First-principles data

With r2SCAN, we obtain for Ti2RuSi2 (space group Immm) ((001) plane strained biaxially by +1.6%) an a of 3.835 angstrom, a cell length b of 5.170 angstrom, a lattice constant c of 7.563 angstrom, a density of 5.603 g/cm^3, an average nearest-neighbour interatomic distance of 2.478 angstrom and a shortest Ru–X distance (X in the first shell) of 2.378 angstrom. Calculations on CsLuScF7 (space group Amm2) with r2SCAN yield an a of 4.227 angstrom, a cell length b of 6.702 angstrom, a lattice constant c of 11.20 angstrom, a density of 5.084 g/cm^3 and an average nearest-neighbour interatomic distance of 2.193 angstrom. With r2SCAN, we obtain for In4GaPAs4 (space group R3m) ((0001) plane strained biaxially by +1.5%) an a of 4.293 angstrom, a lattice constant c of 51.45 angstrom, a density of 5.215 g/cm^3, an average nearest-neighbour interatomic distance of 2.574 angstrom, a shortest Ga–X distance (X in the first shell) of 2.367 angstrom and a distance from gallium to the furthest atom in its first coordination sphere of 2.582 angstrom. Calculations on zinc selenide (ZnSe) (space group R3m) with r2SCAN yield an a of 4.003 angstrom, a lattice constant c of 39.34 angstrom, a density of 5.270 g/cm^3 and an average nearest-neighbour interatomic distance of 2.453 angstrom. As measured, ZnSe (F-43m) has a density of 5.27 g/cm³ (300 K). With HSE06, we obtain for LaYCN2O2 (space group P3m1) an a of 3.852 angstrom, a lattice constant c of 8.279 angstrom, a density of 4.681 g/cm^3 and an average nearest-neighbour interatomic distance of 1.828 angstrom. With HSE06, we obtain for B4N2PAs (space group R3m) an a of 2.954 angstrom, a lattice constant c of 28.96 angstrom, a density of 4.032 g/cm^3, an average nearest-neighbour interatomic distance of 1.706 angstrom, a shortest As–X distance (X in the first shell) of 1.900 angstrom and a distance from arsenic to the furthest atom in its first coordination sphere of 2.057 angstrom. Calculations on PbSnSSe (space group R3m) ((0001) plane strained biaxially by +2.4%) with r2SCAN yield an a of 4.338 angstrom, a lattice constant c of 40.57 angstrom, a density of 6.585 g/cm^3, an average nearest-neighbour interatomic distance of 3.002 angstrom, a shortest Se–X distance (X in the first shell) of 3.024 angstrom and a distance from selenium to the furthest atom in its first coordination sphere of 3.097 angstrom. With HSE06, we obtain for orthorhombic yttrium indium oxide an a of 5.780 angstrom, a cell length b of 8.145 angstrom, a lattice constant c of 5.471 angstrom, a density of 6.491 g/cm^3, an average nearest-neighbour interatomic distance of 2.162 angstrom and a shortest In–X distance (X in the first shell) of 2.124 angstrom. Calculations on PtZn5 (space group P2/m) with r2SCAN yield an a of 3.862 angstrom, a cell length b of 3.716 angstrom, a lattice constant c of 6.149 angstrom, a density of 10.35 g/cm^3, an average nearest-neighbour interatomic distance of 2.676 angstrom and a mean bond length at the Pt site for 12-fold coordination of 2.705 angstrom. Calculations on MgHgSn2As3P (space group P1) with r2SCAN yield an a of 6.044 angstrom, a cell length b of 6.087 angstrom, a lattice constant c of 7.309 angstrom, a density of 5.462 g/cm^3, an average nearest-neighbour interatomic distance of 2.570 angstrom and a shortest Mg–X distance (X in the first shell) of 2.542 angstrom. With r2SCAN, we obtain for K2Li2ThS4 (space group C2/m) an a of 14.98 angstrom, a cell length b of 4.152 angstrom, a lattice constant c of 7.534 angstrom, a density of 3.427 g/cm^3, an average nearest-neighbour interatomic distance of 2.674 angstrom and an angle between the a and c axes of the conventional cell of 110.7 °. With PBEsol, we obtain for Pb2CdSnTe4 (space group R3m) an a of 4.464 angstrom, a lattice constant c of 43.34 angstrom, a density of 7.700 g/cm^3 and an average nearest-neighbour interatomic distance of 3.119 angstrom. Calculations on Ba4Pd4Te3Se (space group Imm2) (+1% biaxial strain in the (010) plane) with r2SCAN yield an a of 4.726 angstrom, a cell length b of 17.89 angstrom, a lattice constant c of 8.190 angstrom, a density of 6.892 g/cm^3, an average nearest-neighbour interatomic distance of 2.954 angstrom and a shortest Te–X distance (X in the first shell) of 2.730 angstrom. With r2SCAN, we obtain for BaSr3O4 (space group Pm-3m) an a of 5.277 angstrom, a density of 5.244 g/cm^3, an average nearest-neighbour interatomic distance of 2.639 angstrom, a shortest Sr–X distance (X in the first shell) of 2.639 angstrom and a distance from strontium to the furthest atom in its first coordination sphere of 2.639 angstrom. With r2SCAN, we obtain for In2AlGaS4 (space group Cm) an a of 10.99 angstrom, a cell length b of 6.876 angstrom, a lattice constant c of 6.109 angstrom, a density of 3.930 g/cm^3, an average nearest-neighbour interatomic distance of 2.397 angstrom and an angle between the a and c axes of the conventional cell of 123.6 °. With r2SCAN, we obtain for Li2PbGeS4 (space group I-42m) (uniaxially strained by +1.2% along [001]) an a of 6.500 angstrom, a lattice constant c of 7.966 angstrom, a density of 4.163 g/cm^3, an average nearest-neighbour interatomic distance of 2.382 angstrom, a shortest Pb–X distance (X in the first shell) of 3.059 angstrom and a distance from lead to the furthest atom in its first coordination sphere of 3.261 angstrom. Experimentally, unstrained Li2PbGeS4 (tetragonal, I-42m) has a = 6.522, c = 7.76 Å (173 K) and a density of 4.244 g/cm³ (173 K, calculated from X-ray cell). Calculations on cubic magnesium silicide with r2SCAN yield an a of 6.338 angstrom, a density of 2.001 g/cm^3, an average nearest-neighbour interatomic distance of 2.744 angstrom and a mean bond length at the Mg site for 4-fold coordination of 2.744 angstrom. When Mg2Si (Fm-3m) is measured, a = 6.4 Å (CaF2 type) and the density is 1.94 g/cm³ (fluorite, 293 K). Calculations on ZrRuC (space group P-62m) with r2SCAN yield an a of 6.308 angstrom, a lattice constant c of 3.301 angstrom, a density of 8.949 g/cm^3 and an average nearest-neighbour interatomic distance of 2.378 angstrom. Calculations on W2RuPt (space group Cmmm) with r2SCAN yield an a of 5.513 angstrom, a cell length b of 7.858 angstrom, a lattice constant c of 2.762 angstrom, a density of 18.42 g/cm^3 and an average nearest-neighbour interatomic distance of 2.757 angstrom. Calculations on InAl2NP2 (space group P3m1) (at 16 GPa) with r2SCAN yield an a of 3.600 angstrom, a lattice constant c of 8.802 angstrom, a density of 4.113 g/cm^3, an average nearest-neighbour interatomic distance of 2.089 angstrom, a shortest P–X distance (X in the first shell) of 2.237 angstrom and a distance from phosphorus to the furthest atom in its first coordination sphere of 2.429 angstrom. With r2SCAN, we obtain for Cd3HgSe2Te2 (space group P3m1) an a of 4.492 angstrom, a lattice constant c of 14.70 angstrom, a density of 6.151 g/cm^3 and an average nearest-neighbour interatomic distance of 2.712 angstrom. Calculations on 2H-cuprous aluminate (at 4 GPa) with r2SCAN yield an a of 2.818 angstrom, a lattice constant c of 11.27 angstrom, a density of 5.247 g/cm^3, an average nearest-neighbour interatomic distance of 1.865 angstrom, a shortest Al–X distance (X in the first shell) of 1.890 angstrom and a distance from aluminum to the furthest atom in its first coordination sphere of 1.890 angstrom. Measurements on CuAlO2 (P63/mmc) at ambient pressure find a = 2.863, c = 11.314 Å. Measurements on CuAlO2 (delafossite, R-3m) at ambient pressure find a density of 5.06 g/cm³. Calculations on SnSe2O6 (space group P21/c) (+2.4% biaxial strain in the (100) plane) with HSE06 yield an a of 4.874 angstrom, a cell length b of 8.785 angstrom, a lattice constant c of 7.367 angstrom, a density of 4.341 g/cm^3, an average nearest-neighbour interatomic distance of 1.733 angstrom and a shortest O–X distance (X in the first shell) of 1.688 angstrom. As measured, SnSe2O6 (P21/c) has a = 4.784, b = 8.529, c = 6.943 Å (single crystal, single-crystal X-ray diffraction, on the paper's own axes). As measured, unstrained SnSe2O6 (β, monoclinic, P21/c) has a density of 4.68 g/cm³ (single crystal, calculated from X-ray cell). With HSE06, we obtain for Li4SrSb2 (space group R-3m) an a of 4.697 angstrom, a lattice constant c of 25.30 angstrom, a density of 3.699 g/cm^3, an average nearest-neighbour interatomic distance of 2.855 angstrom, a shortest Sb–X distance (X in the first shell) of 2.724 angstrom and a distance from antimony to the furthest atom in its first coordination sphere of 3.000 angstrom. With r2SCAN, we obtain for Cs3Au2Cl (space group P4/mmm) an a of 4.208 angstrom, a lattice constant c of 12.84 angstrom, a density of 6.047 g/cm^3, an average nearest-neighbour interatomic distance of 3.639 angstrom and a mean bond length at the Cl site for 8-fold coordination of 3.604 angstrom. With r2SCAN, we obtain for RbLi2F3 (space group I4/mmm) an a of 3.857 angstrom, a lattice constant c of 9.775 angstrom, a density of 3.570 g/cm^3 and an average nearest-neighbour interatomic distance of 2.065 angstrom. Calculations on rhombohedral aluminum carbide ((10-10) plane strained biaxially by -2%) with r2SCAN yield an a of 3.344 angstrom, a lattice constant c of 24.43 angstrom, a density of 3.079 g/cm^3, an average nearest-neighbour interatomic distance of 1.935 angstrom, a shortest Al–X distance (X in the first shell) of 1.885 angstrom and a distance from aluminum to the furthest atom in its first coordination sphere of 2.190 angstrom. In the lab, unstrained Al4C3 (D7_1 type, R-3m) shows a = 3.33, c = 24.98 Å. In the lab, unstrained Al4C3 (hexagonal, R-3m) shows a density of 2.95 g/cm³ (298 K). Calculations on La2AsSe (space group P4/mmm) with r2SCAN yield an a of 4.345 angstrom, a lattice constant c of 6.141 angstrom, a density of 6.183 g/cm^3 and an average nearest-neighbour interatomic distance of 3.070 angstrom. Calculations on Ti4AuInN2 (space group P-6m2) with r2SCAN yield an a of 3.057 angstrom, a lattice constant c of 13.67 angstrom, a density of 7.973 g/cm^3 and an average nearest-neighbour interatomic distance of 2.291 angstrom. Calculations on InGaS2 (space group P3m1) with r2SCAN+D3(BJ) yield an a of 3.716 angstrom, a lattice constant c of 15.97 angstrom, a density of 4.325 g/cm^3 and an average nearest-neighbour interatomic distance of 2.428 angstrom. With r2SCAN, we obtain for La4CuIn3 (space group Pmm2) (uniaxially strained by -0.5% along [010]) an a of 4.602 angstrom, a cell length b of 4.772 angstrom, a lattice constant c of 11.30 angstrom, a density of 6.447 g/cm^3, an average nearest-neighbour interatomic distance of 2.995 angstrom and a shortest La–X distance (X in the first shell) of 3.036 angstrom. With r2SCAN, we obtain for Pb2Fe2OS2F2 (space group I4/mmm) (at 2 GPa) an a of 3.974 angstrom, a lattice constant c of 18.36 angstrom, a density of 7.381 g/cm^3, an average nearest-neighbour interatomic distance of 2.352 angstrom, a shortest Fe–X distance (X in the first shell) of 1.987 angstrom and a distance from iron to the furthest atom in its first coordination sphere of 1.987 angstrom.